Calculated properties

When Ni2PdPt (No. 123) is calculated with r²SCAN, the calculated energy gap is 0.00 eV.
When titanium aluminide (No. 194) is calculated with r²SCAN, the elastic Debye temperature θD is 486.4 K.
We ran HSE06 on Lu2O2Te (No. 164) (biaxially strained by +0.5% in the (10-10) plane) (remark: without LO-TO splitting) and found that its ω_max(Γ) is 475 cm-1.
When D019 WCo3 (P63/mmc) (-1.5% biaxial strain in the (10-10) plane) is calculated with BEEF-vdW (remark: doubtful), the volume is 11.4 Å^3/atom. In experiments on unstrained WCo3 (P63/mmc), the volume is 11.69 Å³/atom (diffraction).
When Ag5Sr (No. 216) is calculated with HSE06, the electronic density of states near the Fermi level (within about 0.2 eV) is 0.398 states/eV per atom.
When YZrTe (P4/nmm) (on the lattice of ScZrTe) is calculated with HSE06, the electronic density of states near the Fermi level (within about 0.2 eV) is 0.448 states/eV per atom.
When CaH6IrRb (No. 216) is calculated with r²SCAN, the me* is 0.67 m₀.
When Ba2Sr2Bi2O (I4/mmm) is calculated with PBEsol+D3, the C33 is 63.13 GPa, the C44 is 17.12 GPa, the maximum zone-centre vibrational frequency of the computational cell is 249.7 cm-1, the Poisson's ratio (Hill) is 0.268, the polycrystalline longitudinal elastic wave velocity vl is 3.295 km/s and the polycrystalline transverse sound velocity is 1.855 km/s.
We ran rVV10 on HgSnSe2 (P4/mmm) and found that its electronic density of states near the Fermi level (within about 0.2 eV) is 0.285 states/eV per atom, its mean Fermi velocity ⟨vF⟩ is 7.086 10⁵ m/s, its Hill-averaged shear modulus GH is 20.50 GPa, its Hill Young's modulus EH is 54.38 GPa, its C11 is 77.73 GPa and its C12 is 46.51 GPa.
When AlAs3In3Sb (No. 160) is calculated with MACE-MPA-0 (machine-learned potential), the Hill-averaged shear modulus GH is 20.72 GPa, the Hill Young's modulus EH is 54.64 GPa, the C11 is 82.59 GPa, the C12 is 35.37 GPa, the C13 is 30.78 GPa and the C33 is 92.28 GPa.
We ran PET-OMAD-S (machine-learned potential) on Cl8CsRb3 (No. 8) and found that its ΔEf is -1.39 eV/atom.
When AlInO6SnSr (No. 146) (biaxially strained by +1% in the (11-20) plane) is calculated with PBEsol, the lowest optical phonon frequency at Γ (imaginary shown as negative) is 98.02 cm-1, the orientationally averaged electronic relative permittivity εr,∞ is 3.484 and the long-wavelength index of refraction (isotropic average) is 1.867.
We ran PBEsol+SOC on LiRu2Si (No. 225) and found that its electronic density of states near the Fermi level (within about 0.2 eV) is 0.950 states/eV per atom.
When Li2NaAuO (P4/mmm) is calculated with WC, the me* is 0.29 m₀.
We ran r²SCAN+D3(BJ) on WSCl4 (P-1) and found that its distance from S to its farthest first-shell neighbor is 2.082 Å.
We ran r²SCAN+D3(BJ)-ATM on Be2ZnCdSe4 (Pm) and found that its ΔEf is -0.82 eV/atom.
When B8Cd3Mg (No. 191) is calculated with vdW-DF-cx (remark: doubtful: it includes the strain energy of another functional's geometry), the ΔEf is 0.34 eV/atom.
When Ba3Fe2O9Pb (No. 164) is calculated with PET-OMat-S (machine-learned potential) (remark: not the ground state), the bulk modulus B is 105 GPa.
We ran SCAN on MnWV4 (I-4m2) and found that its net spin moment is 0.29 μB/atom.
When SrMgAg5 (I-4m2) is calculated with AM05, the calculated energy gap is 0.00 eV.
When RhTa4 (No. 87) is calculated with rev-vdW-DF2, the lowest optical phonon frequency at Γ (imaginary shown as negative) is 128.1 cm-1.
When ZrNi2Sn (P63/mmc) (on the lattice of ZrNi2Al) is calculated with PBEsol, the calculated energy gap is 0.00 eV. In experiments on unstrained ZrNi2Sn (Heusler, Fm-3m), the band gap is 0 eV (a metal, no gap).
We ran DSH on AlAs4Ga2In (No. 38) and found that its calculated lowest direct band-gap energy E_dir is 1.407 eV.
When BeGa2Te3Se (P1) is calculated with OFR2 (remark: doubtful), the me* is 0.45 m₀.